DFT results

compound; space group; method; result; observed
LiRa3IrO6; C2/c; r2SCAN; "distance between the nearest iridium and oxygen atoms 1.94 Å; distance between the nearest lithium and oxygen atoms 2.23 Å; distance between the nearest radium and oxygen atoms 2.69 Å"; -
Cs2AmO2F4; C2/m; r2SCAN; "occupation n_5p per Cs atom 5.9; occupied Cs 5p band centre relative to the VBM -5.62 eV; occupation n_6d per Am atom 1.4; occupied Am 6d band centre relative to the VBM -3.44 eV; occupation n_5f per Am atom 5.8; occupied Am 5f band centre relative to the VBM -1.53 eV"; -
lithium peroxide (Li2O2); C2/m; HSE06; calculated E_gap 4.90 eV; Li2O2 (P63/mmc): optical gap = 3.0 eV (powder, 295 K, UV/Vis diffuse reflectance)
C11H7ClFN3O; Cc; r2SCAN+rVV10; distance between the nearest carbon and chlorine atoms 1.73 Å; -
Ag2SiS3; Cmc2_1; r2SCAN; bulk modulus 57 GPa; -
Ag9Ge2O8I; C2/m; HSE06; "calculated E_g (direct) 0.89 eV; calculated band gap with SOC 0.48 eV; calculated minimum direct band gap with spin-orbit coupling 0.84 eV"; -
K2CuNbS4; Fddd; r2SCAN+rVV10; calculated E_gap 1.69 eV; -
Ba3Cu3Si2; R-3m; r2SCAN; "distance between the nearest copper and silicon atoms 2.36 Å; distance between the nearest barium and silicon atoms 3.35 Å; Ba–Ba nearest-neighbor distance 3.50 Å"; -
LiHgNpO5; C2/c; r2SCAN; "E_CB2 − E_CB1 0.00 eV; hole effective mass m_h* 3.1 m_e; m_dh* 5.4 m_e; N_v at 300 K 3.1e+20 cm^-3; energy separation between the two highest valence bands 0.01 eV"; -
Ba2MnUTe6; I4/m; r2SCAN+rVV10; "absolute value of the spin moment μ_S at the Mn site (SOC included) 4.00 μ_B; absolute value of the spin moment μ_S at the U site (SOC included) 1.65 μ_B; total m_s (with SOC) 5.14 μB per formula unit"; -
RbMnHfS3; Cmcm; r2SCAN; atomic volume 23.2 A^3/atom; -
Sr3C3Te; P-6m2; HSE06; "calculated E_g (direct) 2.36 eV; calculated band gap with SOC 1.59 eV; calculated minimum direct band gap with spin-orbit coupling 2.23 eV"; -
Ca2Pd3PtGe4; P-4m2; r2SCAN; N(E_F) including spin-orbit coupling 0.45 per eV per atom; -
PtCu3Au2; Cmmm; r2SCAN; calculated band gap with SOC 0.00 eV; -
MnNi14As; P4/mmm; r2SCAN; "Mn 3d projected DOS at the Fermi level (states/eV per Mn atom) 0.32; Ni 3d projected DOS at the Fermi level (states/eV per Ni atom) 1.22; As 4s projected DOS at the Fermi level (states/eV per As atom) 0.089; As 4p projected DOS at the Fermi level (states/eV per As atom) 0.27"; -
Si19Te8; R3c; r2SCAN; calculated E_gap 1.12 eV; -
SrSbAs; Cm; r2SCAN+rVV10; "percentage of solar radiation absorbed by an opaque slab 60 %; visible light transmittance of a 10 nm film 32 %; width of the photon-energy range with hyperbolic dispersion 0.00 eV; average interband ε₂ between 800 and 2500 nm 10"; -
MgFe2F6; Pnnm; r2SCAN+U; "distance between the nearest magnesium and fluorine atoms 1.97 Å; distance between the nearest iron and fluorine atoms 2.02 Å"; -
CuCdZnF6; P-31c; HSE06; maximum magnitude of the atomic-sphere moment μ(Cu) 0.83 μ_B; -
La8RhAg2; C2/m; r2SCAN; worst-axis ρ_0λ 29.8 ×10⁻¹⁶ Ω m²; -
Rb2PaF6; P42/mnm; r2SCAN; net magnetic moment μ 0.11 μ_B/atom; -
Ag4CuTe3Se8; C2/m; r2SCAN; atomic volume 23.3 A^3/atom; -
Ni6OF11; Amm2; r2SCAN+U; ΔH_f -2.15 eV atom⁻¹; -
Sr2CaGeN; P4/mmm; r2SCAN+rVV10; bulk modulus 52 GPa; -